Q: What does HSE06 give for monoclinic Y₃Mg₄Al₂ (space group C2/m)?
A: The mean density of states in a window of roughly ±0.2 eV centred on EF is 0.478 states/eV per atom.

Q: What does PBEsol give for monoclinic PbHgSe₂ (space group C2/m)?
A: The mean density of states in a window of roughly ±0.2 eV centred on EF is 0.169 states/eV per atom.

Q: What does PBEsol give for Ti4InPbN2 (space group P-6m2)?
A: The cell volume per atom is 14.5 Å3/atom.

Q: What does PBEsol give for a free-standing 2D crystal of ScSbSe₃?
A: The lowest zone-centre optic mode frequency (negative when imaginary) is 58.19 1/cm.

Task: estimate the HSE06 result for cubic Mn₃Ge (space group Pm-3n) (constrained to the Mo₃Ge lattice).
Answer: total magnetic moment per atom 2.92 μB per atom
In the lab, unstrained Mn3Ge (D0_22, I4/mmm) shows a saturation moment per atom of 0.23 μB (298 K, composition Mn3.4Ge).

Task: estimate the v2-sregTM result for tetragonal Pb₂ZnF₆ (space group I4/mmm) (constrained to the Ba₂ZnF₆ lattice).
Answer: computed band gap 3.24 eV

Q: What does HSE06 give for tetragonal Sc₂AgGa₂ (space group P4/mbm)?
A: The computed band gap is 0.00 eV.

Task: estimate the PET-OMat-S (machine-learned potential) result for CrB-type MnB ((010)-plane biaxial strain: +0.8%).
Answer: cell volume per atom 8.4 Å3/atom
When unstrained MnB (Pnma) is measured, the volume is 8.58 Å³/atom (diffraction).